Task: estimate the r2SCAN result for Pd5B (P21/c).
Answer: volume 14 Å³/atom

Task: estimate the r2SCAN+U+rVV10 result for monoclinic Cu₂O₅Se (C2/c, monoclinic).
Answer: volume 11 Å³/atom

Q: What does r2SCAN give for tetragonal AlRh₅Y₂B₂ (P4/mbm, tetragonal)?
A: The volume is 14 Å³/atom.

Task: estimate the r2SCAN result for μ-Co₇Ta₆.
Answer: volume 13 Å³/atom

Q: What does r2SCAN give for hexagonal PdRh₁₅Mo₂ (P6̄m2, hexagonal)?
A: The volume is 14 Å³/atom.

Q: What does r2SCAN+rVV10 give for Ta7BiP (C2/m)?
A: The volume is 19 Å³/atom.

Task: estimate the r2SCAN result for hexagonal Ta₉N₈ (P6̄m2, hexagonal).
Answer: volume 11 Å³/atom

Q: What does r2SCAN+U give for monoclinic Mo₂Bi₂O₇ (Cc, monoclinic)?
A: The volume is 14 Å³/atom.

Q: What does r2SCAN+rVV10 give for trigonal indium sulfide (In₂S₃) (P3̄m1, trigonal) (no spin)?
A: The volume is 24 Å³/atom.
In experiments on In2S3 (R-3c), the volume is 21.83 Å³/atom (diffraction).

Q: What does r2SCAN+rVV10 give for BiMoO3 (P21/c)?
A: The volume is 15 Å³/atom.

Q: What does r2SCAN give for Ti2VCN2 (R3m)?
A: The volume is 9 Å³/atom.

Task: estimate the r2SCAN+U result for NiHf2O6 (P212121).
Answer: volume 11 Å³/atom